Simulation summary

| Formula | Symmetry | Case | Functional | Volume per atom [Å³/atom] | measured |
|---|---|---|---|---|---|
| cubic perovskite NdNiO3 | - | - | SevenNet-0 (machine-learned potential) | 11.1 | NdNiO3 (Pnma): volume = 11.02 Å³/atom (diffraction) |
| monoclinic Ag2In2Si | Cm, monoclinic | - | DFT-LDA | 18.8 | - |
| Al5GaP6 | P31m | - | GGA-PBEsol | 20.4 | - |
| ScGaO3 | Pnma | -0.75% uniaxial strain along [001] | GGA-PBE | 10.3 | - |